Task: estimate the PET-MAD-S 1.6 (machine-learned potential) result for intermetallic Ba₄SrAl₉ (R3m, #160).
Answer: average volume per atom 27.3 Å³ per atom

Q: What does PBE+rVV10L give for the alpha-cristobalite SiO₂(001) surface (slab thickness = 8.8 Å)?
A: The VBM depth below vacuum is 8.09 eV.
When SiO2 (amorphous) is measured, the ionisation energy is 9.4 eV.

Task: estimate the DFT-PBEsol result for NbWSe2Te2 (P3m1) (remark: doubtful).
Answer: density of states within about 0.4 eV of the Fermi energy 0.452 states/eV per atom

Q: What does DFT-PBEsol give for an arsenic substitutional on oxygen (site 3 of 6) in tantalum niobium oxide Ta₃NbO₁₀ (Amm2, #38) (1 of 20 replaced)?
A: The doped-site bond distance d_avg, averaged over the 2 nearest neighbours is 2.611 Å and the volume change per atom is -0.582 %.

Task: estimate the DFT-PBEsol result for the (100) surface plane of hafnium molybdenum oxide HfMoO₅ (Pmn2₁, #31) (slab thickness = 9.6 Å).
Answer: VBM depth below vacuum 6.97 eV

Task: estimate the DFT-PBE result for the (001) surface of BaSn (Cmcm) (9.5 Å film).
Answer: ⟨d_NN⟩ 3.306 Å, film thickness (nucleus to nucleus) 7.427 Å and smallest interatomic separation 2.916 Å

Task: estimate the DFT-PBEsol result for the neutral copper interstitial in phenacite-type Ge₃N₄ (28-atom cell, N-rich growth conditions).
Answer: ΔE_f 3.15 eV

Q: What does DFT-PBE give for the (001) surface of Li (Fm-3m) (8.6 Å film)?
A: The work function is 3.08 eV.
When Li (phase not stated) is measured, the work function is 2.9 eV (polycrystal, flagged as not well substantiated, field emission).

Q: What does DFT-PBEsol give for the (100) surface plane of yttrium iron silicide YFe₂Si₂ (I4/mmm, #139) (slab thickness = 3.9 Å) (remark: doubtful)?
A: The surface energy is 2.43 J m⁻².

Q: What does DFT-PBEsol give for the Fe(111) surface (Fm-3m, #225) (slab thickness = 5.9 Å)?
A: The work function is 5.36 eV.
In the lab, Fe (Im-3m) shows a work function of 4.81 eV ((111) face).

Q: What does WC give for the intermetallic TaNb₃(110) surface (Fm-3m, #225) (slab thickness = 7.0 Å) (remark: doubtful: it includes the strain energy of another functional's geometry)?
A: The surface energy is 2.47 J m⁻².

Task: estimate the DFT-PBE result for the intermetallic LuHf₂Zr(11-20) surface (P-6m2, #187) (slab thickness = 8.1 Å) (remark: doubtful: it includes the strain energy of another functional's geometry).
Answer: surface energy 1.56 J m⁻²

Q: What does MS2 give for the (10-10) surface of wurtzite AlN (P63mc) (13.6 Å film) (remark: doubtful: it includes the strain energy of another functional's geometry)?
A: The surface energy is 2.31 J m⁻².

Q: What does DFT-HSE06 give for TeMoO₆ (P4mm, #99)?
A: The computed bandgap is 1.58 eV.

Task: estimate the MACE-MPA-0+D3(BJ) (machine-learned potential) result for K5SrCaP3 (I-4m2).
Answer: θ_D from elastic constants 286.8 K

Task: estimate the DFT-PBEsol result for a (001) film of hafnium zirconium silicide HfZrSi₂ (~12 Å thick, indexed on the ordered crystal's axes, outermost Zr replaced by Nb).
Answer: density of states within about 0.2 eV of the Fermi energy 0.505 states/eV per atom

Q: What does DFT-PBEsol give for the CaC2-type LaC₂(001) surface (slab thickness = 13.1 Å)?
A: The surface energy is 0.90 J m⁻².

Task: estimate the DFT-PBE result for the FeB-type TiSi(010) surface (slab thickness = 11.0 Å).
Answer: surface energy 1.92 J m⁻²

Q: What does RPBE give for the corundum-type In₂O₃(10-11) surface (R-3c, #167) (slab thickness = 4.6 Å)?
A: The VBM depth below vacuum is 5.69 eV.
In experiments on In2O3 (Ia-3), the ionisation energy is 8.15 eV.

Task: estimate the MACE-MPA-0 (machine-learned potential) result for CsRbY₂Cd₂N₄ (P222, #16).
Answer: maximum phonon frequency at Γ (simulation cell) 525.9 cm-1

Task: estimate the PET-OMAD-S (machine-learned potential) result for the Pd(111) surface (slab thickness = 6.8 Å).
Answer: surface energy 1.56 J m⁻²
In the lab, Pd (fcc, Fm-3m) shows a mean surface energy of 2.1 J/m².

Task: estimate the DFT-r2SCAN result for the (100) surface of PdAuSn8 (C222) (9.9 Å film).
Answer: work function 4.38 eV

Task: estimate the DFT-r2SCAN result for Pb₃CdSeSTe₂ (P1, #1).
Answer: mean bond length at the S site for 6-fold coordination 3.020 Å

Q: What does DFT-PBEsol give for the B₂NP(11-20) surface (R3m, #160) (slab thickness = 8.7 Å)?
A: The ⟨d_NN⟩ is 1.631 Å, the film thickness (nucleus to nucleus) is 8.105 Å and the smallest interatomic separation is 1.482 Å.

Q: What does DFT-PBE give for FeCoSi4 (R-3m)?
A: The average volume per atom is 12.9 Å³ per atom.

Q: What does DFT (LDA) give for the intermetallic CoNiCu₂Al₆(11-20) surface (P3m1, #156) (slab thickness = 4.0 Å) (remark: doubtful: it includes the strain energy of another functional's geometry)?
A: The surface energy is 1.80 J m⁻².

Task: estimate the DFT-r2SCAN result for a neutral carbon-site vacancy (next to 1 Si and 3 Zr) in ZrSiC₂ (P3m1, #156) (32-atom simulation cell).
Answer: mean outward displacement of first-shell atoms from the defect site -0.090 Å and maximum atomic displacement in the host lattice 0.148 Å

Q: What does PBE+D3 give for the Mg₂SnSiN₄(100) surface (I-4, #82) (slab thickness = 11.8 Å) (remark: doubtful: it includes the strain energy of another functional's geometry)?
A: The surface energy is 3.08 J m⁻².

Q: What does PBE+D3(BJ) give for the (11-20) surface of Cs2O (R-3m) (4.3 Å film)?
A: The VBM depth below vacuum is 2.10 eV.

Task: estimate the DFT-r2SCAN result for InGa₃As₂Sb₂ (P3m1, #156).
Answer: a-axis lattice constant 4.234 Å, lattice parameter c 14.07 Å, density ρ 5.455 g/cm3, ⟨d_NN⟩ 2.565 Å and smallest interatomic separation 2.476 Å

Q: What does DFT-PBE give for In2AlGaO6 (R3) (remark: doubtful)?
A: The hole effective mass (harmonic mean over directions) is 1.969 m_e.

Task: estimate the DFT (LDA) result for a tin substitutional on antimony (site 1 of 2) in a sheet of GeSb₂S₂Te₂ (12.5% Sn doping).
Answer: distance between the outermost atomic planes 10.21 Å, doped-site bond distance d_avg, averaged over the 3 nearest neighbours 2.714 Å and relative change in area per atom -1.079 %